* (POCl3)2(Cl2) (P-1): r2SCAN+D4 formation energy -1.1 eV per atom
* NaCrF₃ perovskite (P1̄, triclinic): r2SCAN+U calculated band gap 1.8 eV
* ClF (Cm): r2SCAN+rVV10 density 2.18 g/cm³, energy above competing phases 217 meV/atom, cohesive energy 1.44 eV/atom
* trigonal Bi₂S₃ (P3̄m1, trigonal): r2SCANh calculated least direct gap 1.70 eV, calculated band gap with spin-orbit coupling 1.05 eV, density 6.23 g/cm³, energy above competing phases 33 meV/atom; vs observed: Bi2S3 (Pnma): smallest direct gap = 1.7 eV (electrodeposited film), band gap = 1.3 eV (298 K); Bi2S3 (bismuthinite, Pnma): density = 6.5 g/cm³ (natural mineral)
* K3FeO4 (Fmm2): DFT (r2SCAN) density 2.88 g/cm³, cohesive energy 3.91 eV/atom
* matlockite-type SrBrF (P4/nmm, tetragonal): HSEsol calculated band gap 6.3 eV
* orthorhombic CsHo₃Te₅ (Pnma, orthorhombic): hybrid DFT (HSE06) (remark: 4f levels left out) calculated band gap 1.4 eV
* cubic Cs(PF₆)He₂ (Fm3̄m, cubic): r2SCAN0 calculated band gap 11.5 eV
* tetragonal CsFe₂N₂ (I4/mmm, tetragonal): DFT (r2SCAN) formation energy -0.1 eV per atom
* orthorhombic Ce₂MnN₃ (Immm, orthorhombic): DFT-PBEsol energy to lift an f electron into the empty bands, in the Hubbard-I limit 0.7 eV
* monoclinic Tl₂CuPdCl₆ (P2₁, monoclinic): r2SCAN+rVV10 calculated band gap 0.4 eV
* orthorhombic FeNbCl₈ (Cmcm, orthorhombic): r2SCAN+U+rVV10 density 2.69 g/cm³, energy above competing phases 39 meV/atom
* K2LiScH6 (Fm-3m), no spin: DFT (r2SCAN) density 1.62 g/cm³, cohesive energy 2.52 eV/atom
* LiBaAs (P63/mmc): DFT (r2SCAN) formation energy -1.2 eV per atom
* rhombohedral LiMnFeF₆ (R3, rhombohedral): hybrid DFT (HSE06) formation energy -2.8 eV per atom
* tetragonal Li₂CdSiO₄ (I4̄2m, tetragonal): DFT (r2SCAN) volume 11 Å³ per atom; vs observed: Li2CdSiO4 (Pnma): volume = 11.11 Å³/atom (diffraction)
* Tl2BaTe2 (R-3m): optB88-vdW volume 39 Å³ per atom
* GdCo2In (Pmma): DFT (r2SCAN) magnetic moment 0.0 μB per atom
* trigonal CsPbBiF₆ (P3m1, trigonal): PBE0 formation energy -2.5 eV per atom
* triclinic AgCuS (P1̄, triclinic): the learned potential PET-MAD, at its own relaxed structure and not DFT's volume by a learned potential 16.25 Å³ per atom, formation energy by a learned potential -0.083 eV per atom, energy above rivals by a learned potential 100 meV per atom; vs observed: AgCuS (Pmc21): volume = 17.58 Å³/atom (13 K, diffraction)
* AlO(OH) (Fdd2): an optimally tuned hybrid calculated band gap 9.6 eV
* monoclinic LiAlSi₂O₆ (C2/c, monoclinic): DFT-PBE magnetic moment 0.0 μB per atom
* monoclinic KCu₃Se₂ (C2/m, monoclinic): DD-r2SCANH with spin-orbit coupling calculated band gap 1.1 eV
* tetragonal Cr₄Ti₄N₇ (P4/mmm, tetragonal): DFT (r2SCAN) magnetic moment 0.0 μB per atom